First-principles data

Compound	Space group	Case	Method	Remark	Result	lab value
half-Heusler LiCdP	-	-	HSE06	-	εs 16.2	-
orthorhombic Ta2Ni3P3	Amm2, no. 38	-	PBEsol, from the Fermi surface	-	directionally averaged Drude plasma energy 2.21 eV	-
Mg2Pd4PbSi	R-3m	-	r2SCAN, for the best-conducting or the mean polarisation	above a zero of ε1 at 2.23 eV that is too damped to count	first plasmon energy Ep (best-conducting or mean polarisation) 14.17 eV	-
rhombohedral Th2SiP	R-3m, no. 166	-	r2SCAN	-	minimum principal-axis plasma energy ħω_p,min 4.00 eV; flat-surface absorptance averaged over the solar spectrum 57 %; negative of the ratio of the real to the imaginary part of the permittivity at 633 nm 0.00; power reflection coefficient at 633 nm 39 %; visible light transmission (VLT) at 10 nm film thickness 37 %; variation of reflectance R with polarisation at 633 nm 1 points	-
rhombohedral LaGaGeI	R-3m, no. 166	-	r2SCAN+D4	-	mean atomic volume 30.1 Å³ per atom	-
NiAlSi	P4/nmm	-	r2SCAN	-	ρ 4.56 g/cm³; E_coh 4.78 eV atom⁻¹; DOS at EF 0.306 per eV per atom	-
PtGa2Te4	I4/m	-	r2SCAN+rVV10	-	enthalpy of formation -0.35 eV atom⁻¹	-
tetragonal CdTiS3	I-42d, no. 122	-	r2SCAN with independent particles and HSE06's gap, at long wavelengths	-	independent-particle birefringence Δn in the long-wavelength limit 0.023; static refractive index in the independent-particle approximation 2.45	-
monoclinic RaAcPt2	P21/m, no. 11	-	r2SCAN	-	ρ 11.74 g/cm³; E_hull (compound itself excluded from the hull) 13 meV/atom; E_coh 5.09 eV atom⁻¹; DOS at EF 0.44 per eV per atom	-
tetragonal Ti3PtN	I4/mcm, no. 140	-	PBE	-	ρ 8.49 g/cm³; E_hull (compound itself excluded from the hull) -44 meV/atom; E_coh 6.56 eV atom⁻¹; DOS at EF 0.62 per eV per atom	-
orthorhombic TiO(SeO4)	P212121, no. 19	-	r2SCAN+rVV10	-	mean atomic volume 13.9 Å³ per atom	-
Ti3NbAu2C2	P3m1	-	anisotropic Eliashberg theory in PBEsol	-	anisotropic Eliashberg Tc 2.2 K	-
trigonal TiNbCCl2	P3m1, no. 156	wavelength: 633, thickness: 10	r2SCAN	-	CIELAB chroma C*ab 7; flat-surface absorptance averaged over the solar spectrum 56 %; visible light transmission (VLT) at 10 nm film thickness 57 %; bandwidth of hyperbolic dispersion 1.14 eV; variation of reflectance R with polarisation at 633 nm 1 points	-
hexagonal BaTl5	P6/mmm, no. 191	wavelength: 250, thickness: 10	PBEsol, from the optical spectrum	-	conduction-electron plasma energy 5.96 eV	-
tetragonal PuIr2B2C	I4/mmm, no. 139	-	r2SCAN	-	enthalpy of formation -0.59 eV atom⁻¹	-
tetragonal Ag2GaAl2	I4/mmm, no. 139	-	r2SCAN+rVV10	-	highest Drude plasma frequency along any direction 9.64 eV; plasma frequency spread Δωp (max − min) 2.23 eV	-
orthorhombic KTh2N3	Immm, no. 71	-	PBEsol	-	net spin moment 0.00 μB per atom	-
rhombohedral NaAg4Sb2	R-3m, no. 166	-	r2SCAN	-	enthalpy of formation -0.12 eV atom⁻¹	-
trigonal TiMo2C2	P-3m1, no. 164	-	PBEsol	-	enthalpy of formation -0.53 eV atom⁻¹	-
orthorhombic Ba2PdHg	Amm2, no. 38	-	PBE	-	net spin moment 0.00 μB per atom	-
trigonal ZnBe2N2	P-3m1, no. 164	-	r2SCAN	-	enthalpy of formation -0.72 eV atom⁻¹	-
cubic perovskite CsCaCl3	Pm-3m	-	r2SCAN	-	mean atomic volume 31.6 Å³ per atom	-
KBaNb2N4	P21/m	-	r2SCAN	-	ρ 5.14 g/cm³; E_hull (compound itself excluded from the hull) 22 meV/atom; E_coh 5.48 eV atom⁻¹; DOS at EF 0.23 per eV per atom	-
hexagonal CoSi	P6/mmm, no. 191	-	r2SCAN	-	min ω_opt(Γ) -154 cm⁻¹; maximum phonon frequency ω_max at the Gamma point (no NAC) 454 cm⁻¹	CoSi (B20 cubic, P213): highest zone-centre phonon = 423.4 cm⁻¹ (single crystal, 40 K, inelastic neutron scattering)